First-principles data

| Compound | Space group | Case | experimental value | Method | Volume [Å3/atom] |
|---|---|---|---|---|---|
| ordered W0.5Mo0.5Te2 | P-6m2 | uniaxial strain ε = -0.8% along [1-100] | - | rVV10 | 26.5 |
| monoclinic Cu2GeS3 | - | +1% isotropic strain within the (001) plane | - | CHGNet 0.3.0 (machine-learned potential) | 18.8 |
| Co5Ru | Amm2 | +3% isotropic strain within the (100) plane | - | SevenNet-l3i5 (machine-learned potential) | 12.0 |
| MoNbGe2Si2 | F222 | uniaxial strain ε = -2.25% along [100] | - | DFT (r2SCAN) | 14.8 |
| NbAlSr2O6 | P4/mmm | -3% isotropic strain within the (100) plane | - | DFT-PBEsol | 11.4 |
| WCr6O12 | R-3 | - | - | PBE+U | 14.8 |
| InGa3 | P63/mmc | - | - | DFT-PBE | 21.2 |
| 3R-WS2 | R3m | +1% uniaxial strain along [0001] | unstrained WS2 (R3m): volume = 17.74 Å³/atom (diffraction) | PBE+D3(BJ) | 17.5 |